When MgCdO2 in No. 160 (at a pressure of 2 GPa) is calculated with evGW@r2SCAN, the computed band gap is 2.77 eV. When Fe3Zn in No. 65 is calculated with rev-vdW-DF2 (remark: doubtful), the computed band gap is 0.00 eV. When Ba2MgS2Cl2 in No. 139 is calculated with HSE06, the computed band gap is 3.53 eV. When CdMg3ZnS2Te3 in No. 8 (ε_biax = -2.4% in the (001) plane, all other strains zero) is calculated with HSE06, the computed band gap is 2.23 eV. When AgPbBr3 in No. 6 (+2.4% isotropic strain within the (001) plane) is calculated with PBEsol, the computed band gap is 2.07 eV. When La2GaSi3 in No. 5 is calculated with vdW-DF2, the computed band gap is 0.00 eV. As measured, KSnAs (P63mc) has a band gap of 0.65 eV (powder, diffuse reflectance). We ran HSE06 on KSnAs in No. 156 and found that its computed band gap is 0.93 eV. When CuMgPtSb in No. 216 is calculated with HSE06, the computed band gap is 0.00 eV. We ran HSE06 on Sr3S2Se in No. 164 and found that its computed band gap is 3.24 eV. When CaPbTe2 in No. 123 (lattice parameters set to CaSnTe2 values) is calculated with HSE06, the computed band gap is 1.34 eV. We ran HSE06+D3(BJ) on YHBrI in No. 160 and found that its computed band gap is 3.99 eV. When Ir2Ni in P-3m1 (-2% uniaxial strain along [11-20]) is calculated with r2SCAN, the computed band gap is 0.00 eV.